formula & space group & measured & functional & result \\
\hline
ordered Ba0.5Sr0.5CaSi & Pmn21 & - & hybrid DFT (HSE06) & ρ_calc 3.144 g/cc; average nearest-neighbor distance 3.163 angstrom; unit-cell edge length a 5.000 angstrom; cell parameter along the b axis 8.321 angstrom; lattice parameter c 9.172 angstrom; mean bond length between the Si site and its 9 nearest neighbours 3.342 angstrom \\
ZnPSe & Pmn21 & - & DFT (r2SCAN) & ρ_calc 4.983 g/cc; average nearest-neighbor distance 2.277 angstrom; unit-cell edge length a 3.630 angstrom; cell parameter along the b axis 5.197 angstrom; lattice parameter c 6.193 angstrom; mean bond length between the Zn site and its 6 nearest neighbours 2.599 angstrom \\
TlCdAsCl6 & P312 & - & DFT (r2SCAN) & ρ_calc 3.700 g/cc; average nearest-neighbor distance 2.605 angstrom; unit-cell edge length a 6.673 angstrom; lattice parameter c 7.034 angstrom; mean bond length between the As site and its 6 nearest neighbours 2.515 angstrom \\
Sc3GaO6 & R-3 & - & DFT (r2SCAN) & ρ_calc 4.393 g/cc; average nearest-neighbor distance 2.003 angstrom; unit-cell edge length a 8.773 angstrom; lattice parameter c 10.23 angstrom; avg. distance from Ga to its 6 NNs 1.984 angstrom \\
Cu2MgGeTe4 & I-4 & - & DFT-PBEsol & ρ_calc 5.469 g/cc; average nearest-neighbor distance 2.581 angstrom; unit-cell edge length a 6.057 angstrom; lattice parameter c 12.16 angstrom; mean bond length between the Cu site and its 4 nearest neighbours 2.550 angstrom \\
CdTiSO6 & P312 & - & hybrid DFT (HSE06) & ρ_calc 4.933 g/cc; average nearest-neighbor distance 1.764 angstrom; unit-cell edge length a 4.843 angstrom; lattice parameter c 4.778 angstrom; mean bond length between the S site and its 6 nearest neighbours 1.659 angstrom \\
YAuGe & P63mc & a = 4.41, c = 7.309 Å (diffraction) & DFT (r2SCAN) & ρ_calc 9.483 g/cc; average nearest-neighbor distance 2.737 angstrom; unit-cell edge length a 4.423 angstrom; lattice parameter c 7.412 angstrom; mean bond length between the Ge site and its 3 nearest neighbours 2.614 angstrom \\
niobium subnitride (Nb2N) & R-3m & Nb2N (β, hexagonal, L'3 type, P63/mmc): density 8.33 g/cm³ (directly measured density) & DFT (r2SCAN) & ρ_calc 8.134 g/cc; average nearest-neighbor distance 2.178 angstrom; unit-cell edge length a 3.051 angstrom; lattice parameter c 15.18 angstrom; mean bond length between the Nb site and its 3 nearest neighbours 2.178 angstrom \\
Au2MgSiSe2Te2 & C2 & - & DFT-PBEsol & ρ_calc 6.813 g/cc; average nearest-neighbor distance 2.469 angstrom; unit-cell edge length a 13.61 angstrom; cell parameter along the b axis 4.964 angstrom; lattice parameter c 6.746 angstrom; conventional unit-cell parameter β 113.2 deg \\
BaP4 & P21/c & - & hybrid DFT (HSE06) & ρ_calc 3.131 g/cc; average nearest-neighbor distance 2.359 angstrom; unit-cell edge length a 6.404 angstrom; cell parameter along the b axis 5.424 angstrom; lattice parameter c 8.003 angstrom; conventional unit-cell parameter β 94.52 deg \\
ordered SrHf0.5Zr0.5O3 & Cm & - & DFT (r2SCAN) & ρ_calc 5.903 g/cc; average nearest-neighbor distance 2.104 angstrom; cell parameter along the b axis 3.872 angstrom; lattice parameter c 6.758 angstrom; conventional unit-cell parameter β 96.41 deg; avg. distance from Zr to its 6 NNs 2.129 angstrom \\
Zr3Mn2Pd & P4/mmm & - & DFT (r2SCAN) & ρ_calc 8.036 g/cc; average nearest-neighbor distance 2.751 angstrom; unit-cell edge length a 3.230 angstrom; lattice parameter c 9.706 angstrom; mean first-shell distance ⟨R⟩ for the Zr site 2.958 angstrom \\
LiYTe2 & P4/mmm & - & DFT (r2SCAN) & ρ_calc 5.068 g/cc; average nearest-neighbor distance 2.997 angstrom; unit-cell edge length a 4.380 angstrom; lattice parameter c 5.995 angstrom; mean bond length between the Te site and its 6 nearest neighbours 3.064 angstrom \\
ordered ZrTe0.75S0.25 & Pm & - & DFT (r2SCAN) & ρ_calc 6.949 g/cc; average nearest-neighbor distance 2.782 angstrom; unit-cell edge length a 6.868 angstrom; cell parameter along the b axis 3.726 angstrom; lattice parameter c 7.283 angstrom; conventional unit-cell parameter β 91.13 deg \\
Cd2Ge2P3Sb & C2 & - & DFT (r2SCAN) & ρ_calc 4.956 g/cc; average nearest-neighbor distance 2.432 angstrom; unit-cell edge length a 12.54 angstrom; cell parameter along the b axis 5.875 angstrom; lattice parameter c 5.973 angstrom; conventional unit-cell parameter β 117.1 deg \\
cadmium(II) selenide (CdSe) & C2/m & CdSe (P63mc): density 5.653 g/cm³ & DFT-PBEsol & ρ_calc 7.137 g/cc; average nearest-neighbor distance 2.809 angstrom; avg. distance from Cd to its 6 NNs 2.813 angstrom \\
ordered Ba2CuSb1.5P0.5 & Cm & - & DFT (r2SCAN) & ρ_calc 5.370 g/cc; average nearest-neighbor distance 2.838 angstrom; unit-cell edge length a 15.55 angstrom; cell parameter along the b axis 6.664 angstrom; lattice parameter c 7.109 angstrom; conventional unit-cell parameter β 115.8 deg \\
TiAuZnSi & Pmmm & - & DFT (r2SCAN) & ρ_calc 9.271 g/cc; average nearest-neighbor distance 2.669 angstrom; unit-cell edge length a 3.734 angstrom; cell parameter along the b axis 3.816 angstrom; lattice parameter c 4.253 angstrom; mean bond length between the Si site and its 12 nearest neighbours 2.785 angstrom \\
CaPdBi2O6 & R3 & - & DFT (r2SCAN) & ρ_calc 7.810 g/cc; average nearest-neighbor distance 2.095 angstrom; unit-cell edge length a 5.800 angstrom; lattice parameter c 14.46 angstrom; mean bond length between the Ca site and its 6 nearest neighbours 2.288 angstrom \\
TiNiCuSi2 & I-4m2 & - & DFT (r2SCAN) & ρ_calc 5.766 g/cc; average nearest-neighbor distance 2.367 angstrom; unit-cell edge length a 3.588 angstrom; lattice parameter c 10.12 angstrom; mean bond length between the Ti site and its 16 nearest neighbours 2.939 angstrom \\
Li2TlAsTe4 & I-42m & - & hybrid DFT (HSE06) & ρ_calc 5.280 g/cc; average nearest-neighbor distance 2.743 angstrom; unit-cell edge length a 7.504 angstrom; lattice parameter c 8.978 angstrom; mean first-shell distance ⟨R⟩ for the Te site 2.562 angstrom \\
LiAg3TiSeS3 & R3m & - & DFT (r2SCAN) & ρ_calc 4.304 g/cc; average nearest-neighbor distance 2.453 angstrom; unit-cell edge length a 8.434 angstrom; lattice parameter c 10.40 angstrom; avg. distance from Se to its 5 NNs 2.647 angstrom; avg. distance from S to its 5 NNs 2.521 angstrom \\
SbGa3N3As & P3m1 & - & DFT (r2SCAN) & ρ_calc 5.698 g/cc; average nearest-neighbor distance 2.015 angstrom; unit-cell edge length a 3.305 angstrom; lattice parameter c 13.80 angstrom; mean bond length between the Sb site and its 4 nearest neighbours 2.518 angstrom \\
ordered LiAgSe0.5Te0.5 & P-6m2 & - & DFT (r2SCAN) & ρ_calc 5.685 g/cc; average nearest-neighbor distance 2.820 angstrom; unit-cell edge length a 4.613 angstrom; lattice parameter c 6.914 angstrom; mean bond length between the Li site and its 12 nearest neighbours 3.176 angstrom \\
Ca2SiF8 & C2/m & - & DFT (r2SCAN) & ρ_calc 3.207 g/cc; average nearest-neighbor distance 1.885 angstrom; unit-cell edge length a 9.184 angstrom; cell parameter along the b axis 7.019 angstrom; lattice parameter c 4.434 angstrom; conventional unit-cell parameter β 109.4 deg \\
Li4OI2 & I4/mmm & - & DFT (r2SCAN) & ρ_calc 3.712 g/cc; average nearest-neighbor distance 2.211 angstrom; unit-cell edge length a 4.082 angstrom; lattice parameter c 15.98 angstrom; mean bond length between the I site and its 9 nearest neighbours 3.093 angstrom \\
C2SiGe3 & Cm & - & DFT (r2SCAN) & ρ_calc 5.117 g/cc; average nearest-neighbor distance 1.868 angstrom; unit-cell edge length a 11.46 angstrom; cell parameter along the b axis 3.361 angstrom; lattice parameter c 5.014 angstrom; conventional unit-cell parameter β 114.8 deg \\
Pd4AgAu3 & R-3m & - & DFT (r2SCAN) & ρ_calc 14.47 g/cc; average nearest-neighbor distance 2.832 angstrom; unit-cell edge length a 5.681 angstrom; lattice parameter c 13.85 angstrom; avg. distance from Ag to its 12 NNs 2.836 angstrom; avg. distance from Au to its 12 NNs 2.836 angstrom \\
ordered Si0.25Ge0.75O2 & P1 & - & hybrid DFT (HSE06) & ρ_calc 3.017 g/cc; average nearest-neighbor distance 1.686 angstrom; unit-cell edge length a 5.079 angstrom; cell parameter along the b axis 6.807 angstrom; lattice parameter c 6.894 angstrom; avg. distance from Si to its 4 NNs 1.620 angstrom \\
MgSe2 & I4/mcm & - & hybrid DFT (HSE06) & ρ_calc 4.868 g/cc; average nearest-neighbor distance 2.542 angstrom; unit-cell edge length a 6.007 angstrom; lattice parameter c 6.891 angstrom; mean bond length between the Mg site and its 8 nearest neighbours 2.892 angstrom \\
Ta3MnS8 & R-3m & - & r2SCAN+rVV10 & ρ_calc 5.865 g/cc; average nearest-neighbor distance 2.453 angstrom; unit-cell edge length a 6.850 angstrom; lattice parameter c 17.86 angstrom; avg. distance from Mn to its 6 NNs 2.453 angstrom; avg. distance from Ta to its 6 NNs 2.457 angstrom \\
ordered Mg0.2Cd0.4Zn0.4Se & I-4m2 & - & hybrid DFT (HSE06) & ρ_calc 4.938 g/cc; average nearest-neighbor distance 2.546 angstrom; unit-cell edge length a 4.179 angstrom; lattice parameter c 29.83 angstrom; mean bond length between the Cd site and its 4 nearest neighbours 2.642 angstrom \\